K₃Co₂F₇ (space group C2, monoclinic) / r²SCAN+U (remark: without LO-TO splitting) / maximum zone-center phonon frequency (no LO-TO splitting): 456 cm⁻¹
Tl₂Ti(IO₃)₆ (space group R-3, rhombohedral) / r2SCAN (remark: without LO-TO splitting) / maximum zone-center phonon frequency (no LO-TO splitting): 842 cm⁻¹
CaLaMgNbO6 (space group Cm) / r2SCAN (remark: without LO-TO splitting) / maximum zone-center phonon frequency (no LO-TO splitting): 775 cm⁻¹
MgZn₃W₄O₁₆ (space group P2, monoclinic) / r2SCAN (remark: without LO-TO splitting) / maximum zone-center phonon frequency (no LO-TO splitting): 908 cm⁻¹
Na3CaMg3AlF14 (space group R-3m) / r2SCAN (remark: without LO-TO splitting) / maximum zone-center phonon frequency (no LO-TO splitting): 614 cm⁻¹
Mo₂TeSeS₂ (space group P3m1, trigonal) / r²SCAN+rVV10 (remark: without LO-TO splitting) / maximum zone-center phonon frequency (no LO-TO splitting): 452 cm⁻¹
NaCrW₂O₈ (space group P2/c, monoclinic) / r²SCAN+U (remark: without LO-TO splitting) / maximum zone-center phonon frequency (no LO-TO splitting): 998 cm⁻¹
Sr₄LaO(BO₃)₃ (space group Cm, monoclinic) / r2SCAN (remark: without LO-TO splitting) / maximum zone-center phonon frequency (no LO-TO splitting): 1313 cm⁻¹
Fe5Ni2 (space group I4/mmm) / r2SCAN (remark: without LO-TO splitting) / maximum zone-center phonon frequency (no LO-TO splitting): 312 cm⁻¹
Ca₃BiTe (space group Cmce, orthorhombic) / r²SCAN+rVV10 (remark: without LO-TO splitting) / maximum zone-center phonon frequency (no LO-TO splitting): 230 cm⁻¹
MgB₂C₂ (space group Pnnm, orthorhombic) / r2SCAN (remark: without LO-TO splitting) / maximum zone-center phonon frequency (no LO-TO splitting): 1164 cm⁻¹
ZnMnP₂O₇ (space group P2₁/c, monoclinic) / r²SCAN+U (remark: without LO-TO splitting) / maximum zone-center phonon frequency (no LO-TO splitting): 1224 cm⁻¹
BaCaGeO₄ (space group P2₁/m, monoclinic) / r2SCAN (remark: has imaginary modes; without LO-TO splitting) / maximum zone-center phonon frequency (no LO-TO splitting): 782 cm⁻¹
xenotime HoPO₄ / r2SCAN (remark: without LO-TO splitting) / maximum zone-center phonon frequency (no LO-TO splitting): 1062 cm⁻¹; vs expt.: highest zone-centre phonon = 1057 cm⁻¹ (Raman)
CuRu3O12 (space group R3c) / r2SCAN (remark: without LO-TO splitting) / maximum zone-center phonon frequency (no LO-TO splitting): 971 cm⁻¹
ilmenite-type ZnSnO3 (space group R-3) / r2SCAN (remark: without LO-TO splitting) / maximum zone-center phonon frequency (no LO-TO splitting): 633 cm⁻¹